Nb2V4InSn (P4/mmm) | r²SCAN | volume 17 Å³ per atom
Cu3VS3 (R3c) | r2SCAN+rVV10 | largest atomic moment 1.76 μB | magnetisation 0.20 T | size of the spin polarisation at Fermi level 100 % | lead of parallel spins over the best other order 22 meV per magnetic atom
LaNb3Ga2B4 (P2/c), no spin | r²SCAN | formation energy -0.8 eV per atom
FeTiAsSe2 (P2_1/m, no. 11) | r2SCAN+rVV10 | volume 21 Å³ per atom
K2SiO3 (Cmcm) | r²SCAN | bulk modulus 52 GPa
CaBi2SiO6 (P2_1/c, no. 14) | r²SCAN | volume 14 Å³ per atom
Fe13Zr2O20 (I-4), element: Fe | PBEsol+U+V (U and V by linear response) | band gap by PBEsol+U+V 1.87 eV
CuRuO2 (P21/m) | r²SCAN | largest atomic moment 0.63 μB | magnetisation 0.00 T | lead of parallel spins over the best other order -1 meV per magnetic atom
LiCa3RuO6 (R-3c, no. 167) | r²SCAN | density 4.11 g/cm³ | energy above competing phases -31 meV/atom | cohesive energy 5.35 eV/atom
MgSn2Sb2 (P-3m1, no. 164) | r2SCAN+rVV10 | volume 29 Å³ per atom
SnTeO4 (Cmcm, no. 63) | r2SCAN+rVV10 | density 6.48 g/cm³ | energy above competing phases 115 meV/atom | cohesive energy 4.32 eV/atom
ordered Ga0.6Al0.4N (P6_3mc, no. 186) | r²SCAN | calculated least direct gap 3.00 eV [lab value: Ga0.6Al0.4N (alloy, wurtzite, P63mc): band gap = 4.22 eV (film, 295 K, optical transmission)]
LiVSiO4 (P4_122, no. 91) | r2SCAN+U | shear modulus 108 GPa | Young's modulus 270 GPa
CaMg3Cd2Bi2Sb2 (P2/m, no. 10) | r²SCAN | bulk modulus 42 GPa
MgMn2CSb (P4/mmm) | r²SCAN | formation energy -0.1 eV per atom
Li2CoP4O12 (Pnma), ion: Li, by: vacancy, directions: 1 | HSE06 (on a learned potential's structures, which DFT didn't relax again where its forces were small, with any size correction from that potential's own relaxations, and in HSE06's lattice) | migration barrier for Li by vacancies along the easiest path, by HSE06 0.36 eV
Nb7Fe8Sb8 (F-43m) | r²SCAN | density 8.20 g/cm³ | energy above competing phases 90 meV/atom | cohesive energy 4.62 eV/atom | states at Fermi level 0.31 per eV per atom
Si2Sb3 (P-3m1, no. 164) | r2SCAN+rVV10 | volume 29 Å³ per atom
BaBiMnFeO5 (P4/nmm, no. 129) | r2SCAN+U | largest atomic moment 3.92 μB | magnetisation 0.00 T | lead of parallel spins over the best other order -223 meV per magnetic atom
ScRuSn2 (Pnma, no. 62) | r²SCAN | net magnetic moment 0.0 μB per atom
Fe3PS6 (Cm) | r2SCAN+rVV10 | net moment per magnetic atom with spins free to turn 0.00 μB
TeSe2 (P-3m1) | r2SCAN+rVV10 | density 5.76 g/cm³ | cohesive energy 2.64 eV/atom
Pt3P4 (R-3m, no. 166) | r2SCAN+rVV10 | net magnetic moment 0.0 μB per atom
Ag2IrWO6 (R3, no. 146) | r²SCAN | net magnetic moment 0.1 μB per atom
TlFeO3 (R3m) | r²SCAN | volume 12 Å³ per atom [lab value: TlFeO3 (Pnma): volume = 11.28 Å³/atom (diffraction)]
ZrNbWN5 (Pbca, no. 61) | r²SCAN | volume 13 Å³ per atom
Mg2VO3 (Cm, no. 8) | r2SCAN+U | shear modulus 125 GPa | Young's modulus 302 GPa
MgSe (Fm-3m, no. 225) | r²SCAN | calculated band gap 3.0 eV [lab value: MgSe (zincblende, F-43m): band gap = 4.0 eV]
LiAlH4 (Pban, no. 50) | HSE | calculated least direct gap 4.12 eV
Y4MnN5 (C2/m, no. 12) | r²SCAN | net magnetic moment 0.0 μB per atom
Ba3Fe4Zn2As4P2 (I4/mmm, no. 139) | r²SCAN | formation energy -0.8 eV per atom
Sr2CaH6 (Pnma, no. 62) | r²SCAN | formation energy -0.7 eV per atom